DFT results

V2CaB6 in Immm | r²SCAN+rVV10 | average volume per atom 9.6 Å^3/atom
Sn3Mg4 in Immm | DFT (PBEsol) | average volume per atom 23.0 Å^3/atom
Pt2YMgSi2 in P-3m1 | DFT (r2SCAN) | average volume per atom 17.5 Å^3/atom
CoCuAl2 in Cmme | MS-B86bl | average volume per atom 12.3 Å^3/atom
GaZn2Hf2 in Cmmm | DFT (r2SCAN) | average volume per atom 17.0 Å^3/atom
Fe2PdNi5 in I4/mmm | PET-OMat-S (machine-learned potential) | average volume per atom 11.7 Å^3/atom
Si3Te4 in C2/m | DFT (r2SCAN) | average volume per atom 26.3 Å^3/atom
ZnAlGaSiAs4 in I-4 | DFT (LDA) | average volume per atom 21.6 Å^3/atom
ZnMgSr4Sb4 in Cm | DFT (PBEsol) | average volume per atom 32.1 Å^3/atom
Al2S2Se in C2/m | HSE06+D3 | average volume per atom 21.5 Å^3/atom
Sn3Se4 in R-3m | r²SCAN+rVV10 | average volume per atom 26.4 Å^3/atom
Al4Pd2Mn in C2/m | DFT (r2SCAN) | average volume per atom 15.4 Å^3/atom
PdV2 in P4/nmm | DFT (PBEsol) | average volume per atom 13.5 Å^3/atom
TiNi in P31m | DFT (PBEsol) | average volume per atom 13.0 Å^3/atom [measured: TiNi (P21/m): volume = 13.70 Å³/atom (diffraction)]
Zn4STe3 in I-42m | Stillinger-Weber (force field) | average volume per atom 26.1 Å^3/atom
AgAu3Cu2Ga4 in Amm2 | DFT (PBEsol) (remark: doubtful: it relaxed to a cell whose proportions differ from the given one's by over 8%) | average volume per atom 15.6 Å^3/atom
H4NCl phase III | SevenNet-l3i5 (machine-learned potential) | average volume per atom 9.7 Å^3/atom
Al2Ga3P5 in Imm2 | hybrid DFT (HSE06) | average volume per atom 20.5 Å^3/atom
BiTb2O2 in I4/mmm | DFT (PBEsol) | average volume per atom 19.6 Å^3/atom
Ga2Ni4ZrHf3Sb2 in C2 | DFT (r2SCAN) | average volume per atom 17.7 Å^3/atom
Zn3SSeTe in Imm2 | DFT (r2SCAN) | average volume per atom 23.5 Å^3/atom
KHO in P2_1/c | DFT (PBEsol) | average volume per atom 13.2 Å^3/atom [measured: volume = 14.04 Å³/atom (diffraction)]
BiAlCa2O6 in P2_1/c | MACE-MPA-0+D3(BJ) (machine-learned potential) | average volume per atom 12.0 Å^3/atom
tin(II) iodide (SnI2) in C2/m | r²SCAN+rVV10 | average volume per atom 38.4 Å^3/atom